Computed values

We ran PBEsol on CrB-type YCo [Cmcm] and found that its density of states within about 0.4 eV of the Fermi energy is 0.703 states/eV per atom, its DOS spin polarization near EF is 1.88 %, its max. Γ phonon freq. (computed cell) is 321.6 cm^-1 and its largest atomic spin magnetic moment is 0.755 Bohr magnetons.
When ScAgGa [P-6m2, hexagonal] (uniaxial strain ∥ [1-100]: +0.75%) is calculated with r²SCAN (remark: without LO-TO splitting), the top zone-centre optical mode is 210 cm^-1.
When Ca2SiSe4 [Ama2, orthorhombic] is calculated with PET-OMat-S (machine-learned potential), the enthalpy of formation is -1.31 eV/atom.
We ran SCAN+rVV10 on RbKMgH4 [I4mm, tetragonal] (at 20 gigapascals) and found that its cell volume per atom is 11.0 Å³/atom.
When CdS (P63mc) is measured, the volume is 25.12 Å³/atom (diffraction). We ran PET-OMat-S (machine-learned potential) on wurtzite CdS [P63mc] and found that its cell volume per atom is 26.2 Å³/atom.
We ran r²SCAN on HfNi2Si2 [I4/mmm, tetragonal] (uniaxial strain ∥ [001]: -1%) and found that its density of states within about 0.2 eV of the Fermi energy is 0.477 states/eV per atom, its direction-averaged ωp is 5.547 eV, its unscreened plasma energy in the basal plane is 4.861 eV, its intraband plasma frequency ωp (E ∥ c) is 6.713 eV, its directionally averaged resistivity–mean free path product is 9.640 10⁻¹⁶ Ω m² and its in-plane ρ0 × λ (⊥ c) is 11.66 10⁻¹⁶ Ω m².
When Ti3Ru3IrRh2Al3 [Imm2] is calculated with HSE06, the polycrystalline P-wave velocity is 6.922 km/s, the transverse elastic wave velocity in the polycrystal is 4.067 km/s and the elastic Debye temperature θD is 561.1 K.
We ran PBEsol on CaLaPd2As2 [P-3m1, trigonal] (uniaxial strain ∥ [11-20]: +3.6%) (remark: without LO-TO splitting) and found that its top zone-centre optical mode is 221 cm^-1.
We ran LDA on TiW [Pmm2, orthorhombic] and found that its calculated band gap is 0.00 eV.
When La3PSeS [C2, monoclinic] is calculated with r²SCAN, the density of states within about 0.4 eV of the Fermi energy is 0.458 states/eV per atom, the max. Γ phonon freq. (computed cell) is 268.9 cm^-1 and the mixing energy relative to La3PSe2 and La3PS2 in the Immm structure is 4.913 meV/atom.
We ran MACE-MPA-0 (machine-learned potential) on Sr3PdAl3Ge2 [P-62m] (remark: without LO-TO splitting) and found that its top zone-centre optical mode is 233 cm^-1.
When IrPtCu2Al4 [P3m1, trigonal] is calculated with PBEsol, the K0 is 161 GPa.
When PtNi4Al5 [P4/mmm, tetragonal] is calculated with HSE06, the calculated band gap is 0.00 eV.
We ran PBEsol on ScSnTe [P4/nmm, tetragonal] (remark: without LO-TO splitting) and found that its top zone-centre optical mode is 199 cm^-1.
We ran HISS on Sc2IrZn [Fm-3m, cubic] and found that its density of states within about 0.2 eV of the Fermi energy is 0.408 states/eV per atom and its Fermi-surface average of vF is 6.467 10⁵ m/s.
We ran HSE06 on Sn6SiO8 [F-43m, cubic] and found that its a is 10.38 Å, its mass per unit volume is 5.159 g/cm3, its average nearest-neighbour interatomic distance is 1.935 Å, its shortest Si–neighbor distance in the first coordination shell is 1.650 Å and its maximum distance from Si to its first-shell neighbors is 1.650 Å.
We ran PET-OMat-S (machine-learned potential) on YScAl4 [F-43m, cubic] and found that its cell volume per atom is 19.3 Å³/atom.
We ran PET-OMat-S (machine-learned potential) on Co2AlRu3Cu2 [I4mm, tetragonal] and found that its cell volume per atom is 12.6 Å³/atom.
We ran PET-OMat-S (machine-learned potential) on HfPdCuIn [F-43m, cubic] (remark: without LO-TO splitting) and found that its top zone-centre optical mode is 153 cm^-1.
We ran LDA on K4Cu4SeS3 [Imm2, orthorhombic] and found that its calculated Eg (direct) is 0.191 eV.
We ran r²SCAN on Ti2NbSn [Ama2, orthorhombic] (at the lattice parameters of Ti2VSn) and found that its calculated band gap is 0.00 eV.
We ran LDA on Sr3Al2As4 [C2/c, monoclinic] (at 1 gigapascals) and found that its calculated Eg (direct) is 1.082 eV.
We ran r²SCAN on CaZnSi3 [I4mm, tetragonal] and found that its enthalpy of formation is -0.13 eV/atom.
We ran BLYP on KLi2As [R3m, rhombohedral] and found that its enthalpy of formation is -0.73 eV/atom.
When Pt4Al3GaGe4 [P-43m] is calculated with PET-MAD-S 1.6 (machine-learned potential), the K0 is 118 GPa.
We ran HSE06 on Be5Zr [P6/mmm, hexagonal] and found that its enthalpy of formation is -0.27 eV/atom.
When Y3C [Immm, orthorhombic] is calculated with rev-vdW-DF2, the enthalpy of formation is -0.21 eV/atom.
Experimentally, unstrained MoPt2 (Immm) has a volume of 15.06 Å³/atom (diffraction). When MoPt2 [Immm, orthorhombic] (uniaxial strain ∥ [010]: -3%) is calculated with PBEsol, the cell volume per atom is 14.8 Å³/atom.
We ran r²SCAN on TiV2Ru [F-43m, cubic] (at 9 gigapascals) and found that its a is 5.967 Å, its mass per unit volume is 7.843 g/cm3 and its average nearest-neighbour interatomic distance is 2.584 Å.
When V4Fe3W [Im-3m, cubic] is calculated with PBEsol, the density of states within about 0.4 eV of the Fermi energy is 1.135 states/eV per atom, the DOS spin polarization near EF is 34.77 %, the arithmetic mean of the Voigt and Reuss shear moduli is 95.80 GPa, the Hill Young's modulus EH is 252.9 GPa, the max. Γ phonon freq. (computed cell) is 328.6 cm^-1 and the largest atomic spin magnetic moment is 0.828 Bohr magnetons.
When LuCu4Au [F-43m, cubic] is calculated with vdW-DF (remark: doubtful: it includes the strain energy of another functional's geometry), the enthalpy of formation is -0.31 eV/atom.
When HgCd2S2Se [I-4m2] is calculated with GLLB-SC, the CBM effective mass is 0.09 m_e.